Calculated properties

r2SCAN gives ordered In1.5Ga0.5O3 (space group R3) an average volume per atom of 11.9 Å^3/atom.
HSE06 predicts that ZrTiAl6 (space group P-6m2) has an average volume per atom of 16.5 Å^3/atom.
SevenNet-0 (machine-learned potential) predicts that BaSnO3 (space group R-3c) has an average volume per atom of 14.7 Å^3/atom. As measured, BaSnO3 (Pm-3m) has a volume of 13.87 Å³/atom (diffraction).
PBEsol gives CaAgZnSi2 (space group I-4m2) (-1.5% biaxial strain in the (001) plane) an average volume per atom of 17.6 Å^3/atom.
HSE06 predicts that Y2TeSe3 (space group P-4m2) has an average volume per atom of 24.3 Å^3/atom.
PBEsol gives B4NAs2Sb (space group I-42m) (at 0.5 GPa) an average volume per atom of 12.0 Å^3/atom.
HSE06 gives Sr3Fe2PbO9 (space group P-3m1) an average volume per atom of 12.4 Å^3/atom.
PET-OMat-S (machine-learned potential) predicts that VNi2Zn (space group P4/mmm) has an average volume per atom of 12.0 Å^3/atom.
MS0 predicts that Sc3GaN (space group Pm-3m) has an average volume per atom of 17.0 Å^3/atom.
HSE06 predicts that Ba2Ca2Au4As3P (space group Cm) (at 2 GPa) has an average volume per atom of 23.6 Å^3/atom.
PBEsol gives ZnAg5 (space group P4/mmm) an average volume per atom of 16.2 Å^3/atom.
SCAN gives Au3TaSe4 (space group P-43m) an average volume per atom of 27.1 Å^3/atom.
r2SCAN+D3(BJ) predicts that Sn3Ge4C (space group P3m1) (at 1.5 GPa) has an average volume per atom of 23.2 Å^3/atom.
PET-OMat-S (machine-learned potential) gives YNb2Ge2 (space group I4/mmm) an average volume per atom of 19.8 Å^3/atom.
HSE06 predicts that Sr2NbSnO6 (space group I4/m) has an average volume per atom of 13.7 Å^3/atom.
MACE-MPA-0 (machine-learned potential) gives Zr2Ti2PbSn (space group I4mm) an average volume per atom of 21.5 Å^3/atom.